{"formula": "MgZnS2", "sg": "Pmn21", "xc": "HSE03", "theoretical VBM–CBM gap [eV]": 3.64}
{"formula": "cesium barium iridium hydride CsBaIrH₆", "sg": "F4̄3m", "xc": "HSE06", "unit cell dimension a [angstrom]": 8.373, "volumetric mass density [g/cm³]": 5.301, "mean nearest-neighbour distance [angstrom]": 1.970, "closest atom–atom distance [angstrom]": 1.679}
{"formula": "Bi2Te3-type In2Te3", "sg": "R-3m", "case": "I substituting for Te (6-fold site), 1 in 21", "xc": "SevenNet-l3i5 (machine-learned potential)", "remark": "doubtful: it includes the strain energy of another functional's geometry", "ΔE_sub [eV]": -0.92}
{"formula": "ordered GaTe₀.₃₇₅S₀.₆₂₅", "sg": "P1", "case": "selenium-for-sulfur substitution (site 4 of 5), 1-in-10 replacement", "xc": "r²SCAN+D3(BJ)", "ΔE_sub [eV]": 0.18}
{"formula": "europium platinum germanide EuPtGe", "sg": "P2₁3", "case": "(001) surface, d_slab = 9.7 Å", "experimental value": "bulk EuPtGe (P213): band gap = 0 eV (metallic, no gap)", "xc": "HSE06", "theoretical VBM–CBM gap [eV]": 0.00}
{"formula": "CdZn3S2Se2", "sg": "Cm", "case": "(010) surface, 4.0 Å film", "xc": "HSE06", "specific surface energy [J/m2]": 0.29}
{"formula": "ZrTiMoIr intermetallic", "sg": "F4̄3m", "case": "hafnium-for-titanium substitution, 1-in-8 replacement", "xc": "r²SCAN+rVV10", "DOS within ~0.4 eV of E_F [states/eV per atom]": 0.725}
{"formula": "stannite-type CZTS", "case": "platinum-for-zinc substitution, 1-in-4 replacement", "xc": "r²SCAN+rVV10", "ΔE_sub [eV]": 2.49}
{"formula": "ReSTe", "sg": "I4̄m2", "case": "nickel-for-rhenium substitution, 1-in-8 replacement", "xc": "HSE06", "theoretical energy gap between occupied and unoccupied states [eV]": 0.000}
{"formula": "nickel tantalum sulfide NiTa₂S₆", "case": "neutral sulfur vacancy (next to 1 Ni and 2 Ta) in a sheet, relative to the pure elements, supercell of 27 atoms", "xc": "PBEsol", "formation energy [eV]": 2.25}
{"formula": "Mo₅Ag intermetallic", "sg": "P2/m", "case": "(100) surface, d_slab = 10.7 Å", "xc": "r²SCAN+SOC", "DOS within ~0.2 eV of E_F [states/eV per atom]": 0.744}
{"formula": "Ta5W3", "sg": "P4/mmm", "case": "(110) surface, 11.4 Å film", "xc": "HSE06", "remark": "doubtful: it includes the strain energy of another functional's geometry", "specific surface energy [J/m2]": 2.97}
{"formula": "lanthanum rhodium nickel boride LaRh₂NiB", "sg": "P2/m", "xc": "r2SCAN", "unit cell dimension a [angstrom]": 4.081, "lattice parameter b [angstrom]": 4.262, "c lattice constant [angstrom]": 4.263}
{"formula": "Yb3Co", "sg": "Pnma", "case": "(100) surface, 7.1 Å film", "xc": "r2SCAN", "mean nearest-neighbour distance [angstrom]": 2.886, "slab thickness d between the centres of the outermost atoms [angstrom]": 5.814, "closest atom–atom distance [angstrom]": 2.856}
{"formula": "β-gallium(II) sulfide", "case": "antimony-for-gallium substitution, 1-in-16 replacement", "xc": "r2SCAN", "remark": "doubtful: it includes the strain energy of another functional's geometry", "ΔE_sub [eV]": 2.82}
{"formula": "Zr2TiAl3", "sg": "P63/mmc", "case": "neutral Ti vacancy, 36-atom cell, from the pure elements", "xc": "MACE-MPA-0 (machine-learned potential)", "formation energy [eV]": 1.41}
{"formula": "Ir₂In₃ intermetallic", "sg": "P3̄m1", "xc": "r2SCAN", "theoretical VBM–CBM gap [eV]": 0.00}
{"formula": "Nb₄Al₂CN", "sg": "P3̄m1", "case": "antimony-for-niobium substitution (next to 3 C), 6.25% Sb substitution", "xc": "r2SCAN", "DOS within ~0.4 eV of E_F [states/eV per atom]": 0.387}
{"formula": "Ag₆NbSbSe₆Te₂", "sg": "R3m", "xc": "PBEsol", "formation energy per atom [eV per atom]": -0.11}
{"formula": "zincblende Si₀.₅Ge₀.₅", "sg": "F4̄3m", "xc": "PET-OMat-S (machine-learned potential)", "volume [Å³/atom]": 22.0}
{"formula": "YSc₂Al intermetallic", "sg": "P4mm", "case": "(110) surface, d_slab = 9.4 Å", "xc": "PBEsol", "work function Φ [eV]": 3.18}
{"formula": "Al2AsSb", "sg": "Fdd2", "xc": "GW (G0W0 from r²SCAN)", "theoretical VBM–CBM gap [eV]": 1.85}
{"formula": "Ta₂CoAl₃ intermetallic", "sg": "R3̄m", "case": "neutral cobalt vacancy, 24-atom supercell", "xc": "PBEsol", "DOS within ~0.4 eV of E_F [states/eV per atom]": 0.792}
{"formula": "PdAuIn₄ intermetallic", "sg": "P4/mmm", "case": "(101) surface, d_slab = 14.9 Å", "xc": "HSE06", "DOS within ~0.2 eV of E_F [states/eV per atom]": 0.371}